[PET-OMAD-S (machine-learned potential)] RhNiAl2 (P4/mmm, tetragonal): K_0 = 173 GPa
[PBEsol] alpha-BeSO4, +2.4% equibiaxial strain in (001): K_0 = 29 GPa
[PBEsol] rutile GeO2, +4.5% equibiaxial strain in (100): K_0 = 186 GPa; vs lab value: GeO2 (rutile type, P42/mnm): bulk modulus 265 GPa (K' fixed at 4, high-pressure X-ray diffraction)
[PET-OMAD-S (machine-learned potential)] chalcopyrite LiGaTe2 (I-42d, tetragonal), at 0.5 GPa: K_0 = 31 GPa
[PBE] cubic ZrC: K_0 = 225 GPa; vs lab value: bulk modulus 209 GPa (ultrasonic)
[PBEsol] rock-salt MgS (Fm-3m, cubic): K_0 = 79 GPa; vs lab value: bulk modulus 78.9 GPa (powder, high-pressure equation of state)
[PBEsol] rock-salt ScN (Fm-3m, cubic): K_0 = 214 GPa; vs lab value: bulk modulus 221 GPa (powder, synchrotron XRD in a diamond anvil cell to 53.9 GPa)
[PET-OMAD-S (machine-learned potential)] rock-salt KBr (Fm-3m, cubic): K_0 = 15 GPa; vs lab value: bulk modulus 15.5 GPa (298 K, adiabatic)